At the WC level, In3O2 (R-3m) shows a calculated Eg of 0.00 eV.

According to HSE, MgTi2Au3 (P4/mmm, tetragonal) has a DOS within ~0.2 eV of EF of 0.486 states/eV per atom, a spin polarization near the Fermi level of 14.62 % and a highest spin magnetic moment among all atomic sites of 0.892 μB.

At the r²SCAN level, monoclinic Y2O3 (C2/m) (+1.12% shear strain between [100] and [010]) (remark: without LO-TO splitting) shows a highest Γ-point phonon frequency of 612 1/cm. Measurements on unstrained Y2O3 (Ia-3) find a highest zone-centre phonon of 592 cm⁻¹ (powder, Raman).

At the rSCAN level, MgCd2STe2 (I-4m2) shows an orientationally averaged effective hole mass (harmonic average) of 0.341 m₀.

According to HSE, TiCr2SiC4 (P3m1) (remark: without LO-TO splitting) has a highest Γ-point phonon frequency of 788 1/cm.

According to GGA-PBEsol, ZnTe (P42/mnm) has a cell volume per atom of 29.4 Å^3/atom. Measurements on ZnTe (F-43m) find a volume of 28.22 Å³/atom (diffraction).

According to r²SCAN+SOC, InB3N2As2 (P3m1, trigonal) has a cell volume per atom of 12.4 Å^3/atom.

According to HSE, ordered Mg0.5Zn0.5S0.75Te0.25 (Amm2, orthorhombic) (-1.2% uniaxial strain along [010]) has a cell volume per atom of 23.5 Å^3/atom.